Simulation summary

NiAs-type ferrous telluride, (11-20) surface, slab thickness = 6.0 Å | r2SCAN (remark: doubtful) | work function: 4.58 eV; vs experimental value: FeTe (P4/nmm): work function 4.43 eV (film, 10 layers, (001) face, UPS)
CoNi2Si6 in P-3m1, (11-20) surface, 7.5 Å film | PBE | work function: 4.74 eV
Bi2Se3 (dibismuth triselenide), selenium-site chlorine (Cl_{Se}) (6-fold site) in a sheet, 8.33% Cl-doped, at an in-plane biaxial strain of +1% | PBEsol | work function: 4.65 eV
Fe2Co in Fmmm, (100) surface, 7.1 Å film | PBE | work function: 3.90 eV
ZrNbCN in P3m1, (11-20) surface, slab thickness = 9.4 Å | PBEsol | work function: 3.65 eV
hexagonal antiperovskite NaBa3N, (11-20) surface, slab thickness = 12.5 Å | r²SCAN+D3(BJ) | work function: 2.59 eV
MnP-type tungsten monophosphide, (1 0 0) surface, slab thickness = 11.5 Å | PBE+rVV10L | work function: 5.00 eV
GeC (germanium carbide) in R-3m, (11-20) surface, slab thickness = 4.9 Å | PBE | work function: 4.67 eV